At the r2SCAN level, a neutral H_i center in cubic Laves phase ZrV2 (24-atom supercell) (remark: doubtful) shows a mean density of states in a window of roughly ±0.4 eV centred on E_F of 1.622 states/eV per atom.
At the HSE06@PBE level, γ-GaSe shows a theoretical bandgap of 1.36 eV. In the lab, it shows a band gap of 2.0 eV.
According to LDA, Hf substituting for Ta in TaNbP2 [P-6m2] (1 in 9) has a mean density of states in a window of roughly ±0.4 eV centred on E_F of 0.310 states/eV per atom.
At the HSE06@PBE level, a HfSiC2(11-20) slab [P3m1] (8.2 Å thick film) shows a theoretical bandgap of 1.14 eV.
According to WC, MoO3-II [P21/m] has a theoretical minimum direct band gap of 2.627 eV. Measurements on MoO3 (orthorhombic alpha-MoO3, Pnma) find a smallest direct gap of 3.2 eV (nanostructure, diffuse reflectance spectroscopy).
At the PBE level, a RuNi2Si6(100) slab [I4/mmm] (7.8 Å thick film) shows an E_vac − E_F of 4.76 eV.
At the LDA level, ordered Cd0.5Hg0.5S0.5Se0.5 [R3m] shows a formation enthalpy of -0.39 eV atom⁻¹.
At the PBE level, TaNb5Fe7 [R3m] (remark: doubtful: it includes the strain energy of another functional's geometry) shows a mixing energy relative to Ta6Fe7 and Nb6Fe7 in the R-3m structure of -0.429 meV per atom.
According to LDA, a neutral V_H center in Na2H [P-3m1] (H-rich limit, 27-atom supercell) has a defect formation enthalpy ΔH_f of 0.55 eV.
According to PBEsol, a F_O center in a sheet of CdH2O2 (site fraction 1/14) (remark: doubtful: the moment doesn't fit the electron count, so bands are partly filled on this k-mesh) has a net magnetic moment of the simulation cell (spin only) of 0.555 μB and a largest local magnetic moment (spin contribution) of 0.009 μB.
According to PBEsol, rock-salt CdTe has a cell volume per atom of 26.8 A^3/atom. Measurements on CdTe (F-43m) find a volume of 34.01 Å³/atom (diffraction).
At the HSE06@PBE level, a neutral H_i center in ordered LiCl0.5Br0.5 [P4/mmm] (32-atom supercell) shows a theoretical gap between the highest occupied and lowest unoccupied levels of 3.329 eV, a net magnetic moment of the simulation cell (spin only) of 1 μB and a largest local magnetic moment (spin contribution) of 0.218 μB.
At the PBE level, a sheet of BiSbSeS2 shows a mixing enthalpy ΔH_mix with respect to BiSbS3 and BiSbSe3 in the same 2D structure of -1.112 meV per atom.
At the PET-OMAD-S (machine-learned potential) level, a neutral Ta_Se center in TaInSe2 [P3m1] (vs. pure elements, 36 atoms/cell) shows a defect formation enthalpy ΔH_f of 4.34 eV.
At the PBE+D3 level, a neutral V_O center (site 3 of 6) in GaAlO3 [P1] (30-atom supercell) shows a theoretical largest spacing between adjacent energy levels near the Fermi level of 3.097 eV and a theoretical gap between the highest occupied and lowest unoccupied levels of 3.097 eV. Experiment gives GaAlO3 (alloy, R-3c) a band gap of 6.45 eV (film, XPS energy-loss onset).
At the PBEsol level, Pb2SiGeSn2 [P3m1] shows a D_calc of 6.517 g/cc, a mean nearest-neighbour (NN) spacing of 2.695 Å, an a-axis length of 4.456 Å, a lattice parameter c of 11.15 Å, a mean Si–neighbor distance (4 nearest neighbors) of 2.689 Å and a mean Pb–neighbor distance (4 nearest neighbors) of 2.793 Å.
According to PBE, CaFe2PAs [I4mm] has an a-axis length of 3.898 Å and a lattice parameter c of 10.23 Å.
At the LDA level, a Sb_Te center in ZnTe (site fraction 1/16) (remark: doubtful) shows an energy of substitution of 1.36 eV.
At the r2SCAN+rVV10 level, ordered Sn0.125Ge0.25Si0.625 [Amm2] (remark: doubtful: it includes the strain energy of another functional's geometry) shows a formation enthalpy of 0.08 eV atom⁻¹.
According to PBE, Sn7C [P-43m] has a cell volume per atom of 30.8 A^3/atom.
According to PET-OMAD-S (machine-learned potential), vacancy-ordered double perovskite Cs2SnI6 has a cell volume per atom of 42.6 A^3/atom. Measurements on it find a volume of 43.67 Å³/atom (293 K, diffraction).
According to PBE+D3(BJ), a two-dimensional crystal of HfPtSSe3 [Pm] (1 monolayer) (remark: doubtful) has an IP of 5.33 eV.
According to HSEsol, a (010) film of YScInN3 (about 7 Å thick (on the ordered crystal's own axes)) has an IP of 4.55 eV.
According to rev-vdW-DF2, a two-dimensional crystal of ordered SnS1.5Se0.5 [Pm] (2 ML) (remark: doubtful) has an IP of 6.76 eV.